Compound	Space group	Theory	Volume per atom [Å3/atom]	measured
ZrMgO3	R3c	MS-B86bl	11.7	-
Al2BAs3	P3m1	PBEsol+D3	19.6	-
PdF3	R-3c	optB88-vdW	12.8	volume = 12.78 Å³/atom (diffraction)
CrWTa4	P4/mmm	MS1	16.2	-